DFT results

According to DFT (LDA), GeSb2S4 [R3m] (uniaxial ε_[11-20] = +4.5%, ε_⊥ = 0) (remark: doubtful: the gap is so narrow that the bands may be crossed or inverted) has a calculated minimum direct band gap of 0.253 eV.
At the PW91 level, MgZn4S3Se2 [R3m] (ε_[1-100] = +2.4%, uniaxial) shows a calculated minimum direct band gap of 1.308 eV.
According to DFT-PBE, ordered Cd0.25Zn0.75Te [Amm2] has a calculated minimum direct band gap of 0.829 eV.
According to DFT-HSE06, LuYO3 [P3m1] (+2% biaxial strain in the (0001) plane) has a calculated minimum direct band gap of 6.037 eV.
According to HSE06@PBE, SrLaGaO4 [I4mm] (biaxially strained by -1.5% in the (110) plane) has a calculated minimum direct band gap of 5.390 eV.
According to DFT-r2SCAN, PbAl2TiO6 [R32] has a calculated minimum direct band gap of 1.323 eV.
At the DFT-PBE level, ordered Mg0.75Zn0.25Te [P-43m] (biaxially strained by +2% in the (111) plane) shows a calculated minimum direct band gap of 1.585 eV.
At the DFT-HSE06 level, matlockite-type SrFBr [P4/nmm] (-2% uniaxial strain along [110]) shows a calculated minimum direct band gap of 6.312 eV.
According to DFT-r2SCAN, ordered AlP0.5As0.5 [R3m] has a calculated minimum direct band gap of 2.638 eV.
At the B3LYP level, 1T-HfSe2 (at a pressure of 1 GPa) shows a calculated minimum direct band gap of 2.647 eV. Experimentally, HfSe2 (1T, P-3m1) at ambient pressure has a smallest direct gap of 2.02 eV (reflectivity).
At the DFT-r2SCAN level, Cd4SSeTe2 [P3m1] shows a calculated minimum direct band gap of 0.495 eV.
According to vdW-DF2, SrZrO3 [Cm] has a calculated minimum direct band gap of 3.486 eV.
At the PBE+D3(BJ) level, ordered SnS1.5Se0.5 [P21/m] (biaxially strained by -0.75% in the (001) plane) shows a calculated minimum direct band gap of 0.917 eV.
According to GW (G₀W₀@PBE), Cu2GaAlO4 [P-3m1] (biaxially strained by +2% in the (0001) plane) has a calculated minimum direct band gap of 3.194 eV.
At the HSE06@PBE level, Li4TeSeO8 [Amm2] (biaxially strained by -1.5% in the (001) plane) shows a calculated minimum direct band gap of 4.376 eV.
According to optB88-vdW, ordered WS1.75Se0.25 [P3m1] (+1% biaxial strain parallel to (0001), zero out-of-plane strain) has a calculated minimum direct band gap of 1.344 eV.
At the DFT (LDA) level, PbAs2S4 [Pnma] shows a calculated minimum direct band gap of 0.869 eV.
At the DFT-r2SCAN level, LaPb2TaO6 [Pmm2] shows a calculated minimum direct band gap of 2.413 eV.
According to LAK, SrHfO3 [P4/mbm] has a calculated minimum direct band gap of 4.725 eV. Measurements on SrHfO3 (Pnma) find a band gap of 6.1 eV (film, spectroscopic ellipsometry).
According to HSEsol, Sn3GeSi8 [Cm] (ε_[010] = +2%, uniaxial) has a calculated minimum direct band gap of 0.267 eV.
At the HSE06@PBE level, ordered Ge1.5Si1.5N4 [Imm2] (+2% biaxial strain parallel to (001), zero out-of-plane strain) shows a calculated minimum direct band gap of 3.100 eV.
At the PBE0 level, K3OCl [Pm-3m] shows a calculated minimum direct band gap of 3.081 eV.
At the DFT-PBEsol level, Al2O3 [Pbcn] shows a calculated minimum direct band gap of 5.534 eV. Measurements on Al2O3 (α, R-3c) find a band gap of 8.8 eV (300 K).
According to SCAN, ordered GeS0.5Se0.5 [Pmn21] (+1.6% biaxial strain parallel to (010), zero out-of-plane strain) has a calculated minimum direct band gap of 1.344 eV. Experiment gives unstrained GeS0.5Se0.5 (alloy, Pnma) a smallest direct gap of 1.38 eV (polarised absorption and photoreflectance).